First-principles data

MoP [P63/mmc] by GGA-PBEsol => a 3.200 angstrom, c lattice constant 12.73 angstrom, calculated density 7.468 g/cm³, nearest-neighbor distance averaged over all atoms 2.434 angstrom, shortest nearest-neighbor distance 2.430 angstrom; vs observed: MoP (P-6m2): density = 7.34 g/cm³
ordered Sn0.5Si0.5SSe, 2D sheet by GGA-PBE => a 3.614 angstrom, nearest-neighbor distance averaged over all atoms 2.452 angstrom, distance between the outermost atomic planes 2.958 angstrom, mean nearest-neighbour (NN) distance of silicon for a coordination number of 6 2.451 angstrom, mean nearest-neighbour (NN) distance of tin for a coordination number of 6 2.636 angstrom
InF3 [R-3c, #167] by r²SCAN => a 5.248 angstrom, c lattice constant 14.70 angstrom; vs observed: a = 5.41, c = 14.377 Å (diffraction)
MgO [Fm-3m, #225] by r²SCAN => a 4.195 angstrom; vs observed: a = 4.211 Å (NaCl type)
Co3Pt2Cu3 [P-4m2, #115], Ag-on-Pt substitution (Ag(Pt)) (next to 8 Co and 4 Cu), 12.5% Ag by GGA-PBEsol => a 3.647 angstrom, c lattice constant 7.271 angstrom, mean distance between the dopant and its 12 nearest neighbours 2.582 angstrom, relative variation of the volume per atom 0.230 %
In2GaSbAs2 [P3m1, #156], Ge-on-As substitution (Ge(As)) (next to 3 Ga and 1 In), 1 in 8 by GGA-PBEsol => a 4.270 angstrom, c lattice constant 10.76 angstrom, mean distance between the dopant and its 4 nearest neighbours 2.527 angstrom, relative variation of the volume per atom -0.619 %
MgCO3 [Pnma, #62] by GGA-PBE => a 5.928 angstrom, b 7.644 angstrom, c lattice constant 4.383 angstrom, calculated density 2.820 g/cm³, nearest-neighbor distance averaged over all atoms 1.457 angstrom, shortest nearest-neighbor distance 1.290 angstrom; vs observed: MgCO3 (magnesite, R-3c): density = 3 g/cm³ (288 to 293 K)
covellite CuS [P6_3/mmc, #194], Sb-on-Cu substitution (Sb(Cu)) (3-fold site), 16.7% Sb by r²SCAN (remark: doubtful: the cell's symmetry or starting geometry may have kept it from a lower structure) => a 4.060 angstrom, c lattice constant 16.21 angstrom, mean distance between the dopant and its 3 nearest neighbours 2.344 angstrom, relative variation of the volume per atom 14.84 %
ordered Cd0.25Zn0.75S0.5Se0.5 [P3m1, #156] by GGA-PBE => a 4.017 angstrom, c lattice constant 13.33 angstrom
rock salt SrO [Fm-3m, #225] by GGA-PBEsol => a 5.134 angstrom; vs observed: a = 5.15 Å (rock salt)
BaSrIn2O5 [Cc, #9] by GGA-PBE => a 17.36 angstrom, b 6.175 angstrom, c lattice constant 5.979 angstrom
ordered Ga0.5Al0.5P0.5Sb0.5 [R3m, #160], Se-on-P substitution (Se(P)), 1 in 7 by GGA-PBEsol => a 4.156 angstrom, c lattice constant 20.09 angstrom, mean distance between the dopant and its 4 nearest neighbours 2.630 angstrom, relative variation of the volume per atom 2.012 %
MnNbO4 [Cmmm, #65], W-on-Nb substitution (W(Nb)), 1 in 6 by GGA-PBEsol => a 6.458 angstrom, b 6.866 angstrom, c lattice constant 2.963 angstrom, mean distance between the dopant and its 6 nearest neighbours 1.937 angstrom, relative variation of the volume per atom -0.288 %
InGa2PSb2 [P3m1, #156] by GGA-PBE => a 4.329 angstrom, c lattice constant 10.70 angstrom, calculated density 5.058 g/cm³, nearest-neighbor distance averaged over all atoms 2.582 angstrom, shortest nearest-neighbor distance 2.386 angstrom
GeSb2S4 [R3m, #160], Pb-on-Sb substitution (Pb(Sb)) (site 1 of 2), 1 in 8 by rev-vdW-DF2 => a 3.862 angstrom, c lattice constant 37.68 angstrom, mean distance between the dopant and its 6 nearest neighbours 2.905 angstrom, relative variation of the volume per atom -0.103 %
AgCu [P4/nmm, #129] by r²SCAN => a 2.813 angstrom, c lattice constant 7.284 angstrom, calculated density 9.880 g/cm³, nearest-neighbor distance averaged over all atoms 2.588 angstrom, shortest nearest-neighbor distance 2.474 angstrom; vs observed: AgCu (amorphous): density = 9.75 g/cm³ (metallic glass)
TaSi2, (0001) film, about 9 Å thick by GGA-PBE => a 4.807 angstrom, b 8.326 angstrom, nearest-neighbor distance averaged over all atoms 2.602 angstrom, distance between the outermost atomic planes 6.791 angstrom
W2C [Pbcn, #60] by GGA-PBEsol => a 4.713 angstrom, b 6.043 angstrom, c lattice constant 5.182 angstrom; vs observed: a = 4.719, b = 6.017, c = 5.181 Å (single crystal, single-crystal X-ray diffraction, on the paper's own axes)
δ-WN [P-6m2, #187] by GGA-PBE => a 2.862 angstrom, c lattice constant 2.908 angstrom, calculated density 15.93 g/cm³, nearest-neighbor distance averaged over all atoms 2.201 angstrom, shortest nearest-neighbor distance 2.201 angstrom; vs observed: a = 2.89, c = 2.83 Å (diffraction), density = 15940 kg/m³ (hexagonal)
TaN [P-3m1, #164] by GGA-PBEsol => a 2.892 angstrom, c lattice constant 5.866 angstrom
Ga5AlAs5Sb [P3m1, #156] by GGA-PBEsol => a 4.046 angstrom, c lattice constant 20.03 angstrom
SiSn [Cm], P substituting for Si (site 3 of 5), 1 in 15 by GGA-PBEsol => a 7.328 angstrom, b 4.228 angstrom, c lattice constant 17.49 angstrom, mean distance between the dopant and its 4 nearest neighbours 2.537 angstrom, relative variation of the volume per atom -0.198 %
ordered W0.25Mo0.75S2 [Imm2, #44] by PBE+D3(BJ) => a 3.150 angstrom, b 24.16 angstrom, c lattice constant 5.456 angstrom
MoSi2-type FeAl2, Ag-on-Fe substitution (Ag(Fe)), 11.1% Ag by GGA-PBEsol => a 3.028 angstrom, c lattice constant 8.413 angstrom, mean distance between the dopant and its 8 nearest neighbours 2.573 angstrom, relative variation of the volume per atom 3.127 %
half-Heusler MgCuSn by GGA-PBE => a 6.249 angstrom, calculated density 5.623 g/cm³, nearest-neighbor distance averaged over all atoms 2.706 angstrom, mean nearest-neighbour (NN) distance of copper for a coordination number of 8 2.706 angstrom; vs observed: a = 6.262 Å (MgAgAs type)
BiSb3Te6 [Cm, #8] by PBE+D3(BJ) => a 15.37 angstrom, b 4.263 angstrom, c lattice constant 9.570 angstrom, calculated density 7.117 g/cm³, nearest-neighbor distance averaged over all atoms 2.924 angstrom, β (conventional cell) 94.16 deg
TiRhCl6 [C2, #5] by PBE+D3(BJ) => a 5.971 angstrom, b 10.12 angstrom, c lattice constant 6.109 angstrom, calculated density 3.429 g/cm³, nearest-neighbor distance averaged over all atoms 2.336 angstrom, β (conventional cell) 107.5 deg
InAl2As2Sb [Imm2], Pb substituting for Al (next to 4 As), 1 in 10 by r²SCAN => a 4.248 angstrom, b 4.285 angstrom, c lattice constant 18.09 angstrom, mean distance between the dopant and its 4 nearest neighbours 2.821 angstrom, relative variation of the volume per atom 2.964 %
In2GaP2As [Imm2, #44], Cd-on-Ga substitution (Cd(Ga)), 1 in 5 by GGA-PBEsol => a 4.115 angstrom, b 4.136 angstrom, c lattice constant 17.43 angstrom, mean distance between the dopant and its 4 nearest neighbours 2.582 angstrom, relative variation of the volume per atom 1.248 %
ordered Hf0.5Ti0.5Si2 [F222, #22] by GGA-PBE => a 4.939 angstrom, b 8.464 angstrom, c lattice constant 8.758 angstrom
ordered Cd0.5Zn0.5Te [R3m, #160] by GGA-PBE => a 4.518 angstrom, c lattice constant 22.25 angstrom
NaH [I4/mmm, #139], under +1% of biaxial strain in the (001) plane by GGA-PBE => a 3.455 angstrom, c lattice constant 4.797 angstrom